Computed values

Task: estimate the PBE result for Cd4Se3S (space group P-43m).
Answer: a 6.134 Å, density 5.171 g/cm3, average nearest-neighbor distance ⟨d_NN⟩ 2.624 Å, distance from selenium to the closest atom in its first coordination shell 2.678 Å and maximum first-shell bond length around selenium 2.678 Å

Task: estimate the rev-vdW-DF2 result for WMo3Te8 (space group Pmm2) (-1% uniaxial strain along [100]).
Answer: strain energy per atom 1.010 meV atom⁻¹ and applied uniaxial stress (σ > 0 for tension) -1.248 GPa

Task: estimate the PBE result for ordered Mg₀.₂₅Cd₀.₇₅Se (space group Amm2, orthorhombic).
Answer: density 4.839 g/cm3, average nearest-neighbor distance ⟨d_NN⟩ 2.642 Å, a 4.354 Å, b lattice parameter 8.695 Å, unit-cell edge length c 12.28 Å and mean distance d_avg of the 4 nearest atoms from the Se site 2.663 Å

Q: What does BLYP give for CoNi (space group R3̄m, rhombohedral)?
A: The calculated band gap is 0.00 eV.

Q: What does PBE give for ordered In₀.₂₅Ga₀.₂₅Al₀.₅Sb (space group Pmm2, orthorhombic) (under an applied pressure of 4 GPa)?
A: The electron effective mass m* is 0.14 m₀.

Task: estimate the PBEsol result for orthorhombic ZnGeN2 (space group Pna21).
Answer: a 5.444 Å, b lattice parameter 6.409 Å, unit-cell edge length c 5.187 Å, density 6.094 g/cm3, average nearest-neighbor distance ⟨d_NN⟩ 1.899 Å and distance from nitrogen to the closest atom in its first coordination shell 1.857 Å
Experimentally, it has a = 6.44, b = 5.467, c = 5.191 Å (ordered orthorhombic, wurtzite-derived, Pna21 setting, x-ray diffraction, on the paper's own axes).

Task: estimate the r2SCAN result for LuPb₂SbO₆ (space group P4/mmm, tetragonal) (remark: doubtful).
Answer: harmonic mean of the directional hole effective masses 0.863 m₀

Task: estimate the PET-OMAD-S (machine-learned potential) result for molybdenum phosphide (MoP) (space group P6̄m2, hexagonal) (+0.8% axial strain in the [0001] direction).
Answer: strain energy per atom 0.766 meV atom⁻¹ and applied uniaxial stress (σ > 0 for tension) 2.155 GPa

Q: What does r2SCAN give for Ag₅CuSn₂ (space group Pmm2, orthorhombic) ([100] axis strained by +3%, remaining dimensions unchanged)?
A: The average nearest-neighbor distance ⟨d_NN⟩ is 2.903 Å, the distance from copper to the closest atom in its first coordination shell is 2.919 Å and the maximum first-shell bond length around copper is 3.018 Å.

Task: estimate the PBE result for SbTaSe₄ (space group Cmmm, orthorhombic).
Answer: density of states N(E) averaged over approximately E_F ± 0.2 eV 0.284 states/eV per atom

Q: What does PBEsol give for gallium vanadate (GaVO₄) (space group Cmmm, orthorhombic) (under an applied pressure of 15 GPa)?
A: The mean atomic volume is 9.2 Å^3/atom.

Task: estimate the PBE result for cerium monosilicide (CeSi) (space group Pnma, orthorhombic) (-1% axial strain in the [010] direction).
Answer: calculated band gap 0.00 eV
In experiments on unstrained CeSi (FeB type, Pnma), the band gap is 0 eV (a metal, no gap).

Q: What does PBEsol give for ordered CdSe₀.₅Te₀.₅ (space group R3m, rhombohedral) (-3.6% isotropic strain within the (0001) plane)?
A: The a is 4.290 Å, the unit-cell edge length c is 22.51 Å, the density is 5.991 g/cm3, the average nearest-neighbor distance ⟨d_NN⟩ is 2.653 Å, the distance from cadmium to the closest atom in its first coordination shell is 2.614 Å and the maximum first-shell bond length around cadmium is 2.793 Å.

Task: estimate the PBE+D3 result for calcium hydride bromide (CaHBr) (space group P4/nmm, tetragonal) (+2% isotropic strain within the (001) plane).
Answer: mean atomic volume 19.8 Å^3/atom
In the lab, unstrained CaHBr (P4/nmm) shows a volume of 19.62 Å³/atom (diffraction).

Task: estimate the PBE result for TiCoNi₂ (space group Amm2, orthorhombic).
Answer: mean atomic volume 11.6 Å^3/atom

Task: estimate the revPBE+D3(BJ) result for a two-dimensional (2D) nanosheet of Bi₅SbSeTe₈ (+2% in-plane biaxial strain).
Answer: harmonic mean of the directional hole effective masses 0.725 m₀

Q: What does r2SCAN give for LaMnAu₂ (space group P4/mmm, tetragonal)?
A: The density of states N(E) averaged over approximately E_F ± 0.2 eV is 0.559 states/eV per atom, the ⟨v_F⟩ is 5.099 10⁵ m/s, the spin polarization near E_F is -17.08 % and the largest single-site spin moment (m_max) is 4.157 μB.

Q: What does LAK give for PbSi₃C₂Ge₂ (space group Pm, monoclinic)?
A: The density of states N(E) averaged over approximately E_F ± 0.4 eV is 0.177 states/eV per atom.

Task: estimate the WC result for CsPbClBr₂ (space group P4/mmm, tetragonal) (under an applied pressure of 1.5 GPa).
Answer: calculated band gap 1.29 eV
As measured, CsPbClBr2 (alloy, Pnma) at ambient pressure has a band gap of 2.59 eV.

Task: estimate the r²SCAN+D3(BJ)-ATM result for lisitsynite (KBSi₂O₆) (under an applied pressure of 1.5 GPa).
Answer: mean atomic volume 11.8 Å^3/atom
Experiment gives KBSi2O6 (P212121) at ambient pressure a volume of 12.23 Å³/atom (diffraction).

Task: estimate the RPBE result for iron (Fe) (space group Im3̄m, cubic) (initial space group Fmmm, No. 69).
Answer: net spin moment 2.30 Bohr magnetons per atom
In experiments on it, the saturation moment per atom is 2.2 μB (bcc).

Task: estimate the PBEsol result for MnFe₇ (space group Cmmm, orthorhombic).
Answer: density of states N(E) averaged over approximately E_F ± 0.2 eV 1.022 states/eV per atom, spin polarization near E_F 45.62 % and largest single-site spin moment (m_max) 2.141 μB

Task: estimate the SevenNet-0 (machine-learned potential) result for Na2RbBiI6 (space group Fm-3m) (remark: without LO-TO splitting).
Answer: highest phonon wavenumber at q = 0 (without LO–TO splitting) 128 1/cm

Q: What does r2SCAN give for ordered Si₀.₅Ge₀.₅ (space group R3m, rhombohedral)?
A: The electron effective mass m* is 0.25 m₀.